{"formula": "TiCrP", "sg": "P-62m", "xc": "r²SCAN", "mean atomic volume [Å³ per atom]": 12.7, "expt.": "volume = 12.96 Å³/atom (diffraction)"}
{"formula": "AgCu2MnS4", "sg": "I-42m", "xc": "r²SCAN", "mean atomic volume [Å³ per atom]": 19.0}